DFT results

Formula & Symmetry & Case & Method & Remark & Result & expt. \\
\hline
TiSn$_2$O$_4$ & P4$_2$/mbc, No. 135 & - & r2SCAN-L & - & calculated largest E$_g$ near the Fermi energy 1.136 eV; calculated HOMO-LUMO energy gap ΔE$_{HL}$ 1.136 eV & optical gap = 1.5 eV (roughly, the onset of the photovoltage, at an unstated temperature, by surface photovoltage spectroscopy, on a powder) \\
NbTa$_2$Hf$_3$N$_6$ & P3m1, No. 156 & neutral Nb vacancy defect (Vac$_{\mathrm{Nb}}$), 48-site supercell & hybrid DFT (HSE06) & - & density of states within about 0.4 eV of the Fermi energy 0.183 states/eV per atom & - \\
(100) Rb$_2$Si$_2$Se$_5$ surface & C2/c, No. 15 & slab thickness = 7.9 Å & DFT (PBEsol) & - & calculated band-gap energy 2.7 eV & - \\
Cd$_2$HgSSe$_2$ & P1, No. 1 & - & PET-OMat-S+D3(BJ) (machine-learned potential) & - & Voigt–Reuss–Hill shear modulus 14.21 GPa; VRH-averaged elastic modulus E 39.04 GPa; Poisson's ratio (Hill) 0.374; longitudinal wave velocity of the polycrystalline aggregate 3.392 km s⁻¹; aggregate shear-wave velocity V$_S$ 1.521 km s⁻¹; θ$_D$ from elastic constants 168.8 K & - \\
Al$_3$InPAs$_3$ & P3m1, No. 156 & neutral Al vacancy defect (Vac$_{\mathrm{Al}}$) (site 1 of 3), 32-site supercell, all Δμ = 0 relative to the elemental phases & r2SCAN+D3(BJ)-ATM & - & defect formation enthalpy ΔH$_f$ 4.7 eV & - \\
IrPt3Sb8 & R-3 & - & r2SCAN+rVV10+SOC & doubtful: it includes the strain energy of another functional's geometry & E$_{form}$ -0.5 eV/atom & - \\
Y5RuIr4 & P4/mmm & (110) surface, 7.2 Å film & r2SCAN+SOC & - & WF 3.9 eV & - \\
Al$_7$GaAs$_8$ & Amm2, No. 38 & neutral As vacancy defect (Vac$_{\mathrm{As}}$) (site 3 of 5), 64-site supercell & hybrid DFT (HSE06) & - & calculated largest E$_g$ near the Fermi energy 1.290 eV; total spin magnetic moment of the cell 1 μB; largest single-site spin moment (m$_{max}$) 0.094 μB & - \\
(110) Ag$_2$BaSb$_2$ surface & P4/nmm, No. 129 & slab thickness = 9.5 Å & DFT (r2SCAN) & - & density of states within about 0.2 eV of the Fermi energy 0.450 states/eV per atom & - \\
(110) MnW$_2$Ti surface & F-43m, No. 216 & slab thickness = 10.8 Å & DFT (PBEsol) & - & density of states within about 0.2 eV of the Fermi energy 0.929 states/eV per atom; spin polarization ratio near the Fermi energy 1.93 %; largest single-site spin moment (m$_{max}$) 2.157 μB & - \\
(110) InNi$_4$Sb surface & Cmcm, No. 63 & slab thickness = 10.9 Å & DFT (r2SCAN) & - & average nearest-neighbour interatomic distance 2.490 angstrom; slab thickness d between the centres of the outermost atoms 10.45 angstrom; minimum atomic pair distance r$_{min}$ 2.382 angstrom & - \\
V$_3$C$_2$ & Cmcm, No. 63 & - & DFT (PBEsol) & - & cell volume per atom 10 Å^3/atom & - \\
In$_2$ScY$_3$N$_6$ & Pmmm, No. 47 & - & DFT (LDA) & doubtful: it includes the strain energy of another functional's geometry & mixing energy relative to YScN$_2$ and YInN$_2$ in the Pmmm structure 25.01 meV atom⁻¹ & - \\
MnTl$_2$MgF$_6$ & Fm-3m, No. 225 & Cl dopant on a F site (Cl$_{\mathrm{F}}$), 1 out of 18 & r2SCAN+rVV10 & - & substitution energy 2.6 eV & - \\
IrCaNaH$_6$ & F-43m, No. 216 & neutral Na vacancy defect (Vac$_{\mathrm{Na}}$), 72-site supercell, all Δμ = 0 relative to the elemental phases & TM & doubtful: it includes the strain energy of another functional's geometry & defect formation enthalpy ΔH$_f$ 4.3 eV & - \\
Mo$_3$Nb$_2$HfN$_6$ & P312, No. 149 & Ta dopant on a Nb site (Ta$_{\mathrm{Nb}}$) (site 2 of 2), 1 out of 6 & WC & doubtful: it includes the strain energy of another functional's geometry & substitution energy 0.1 eV & - \\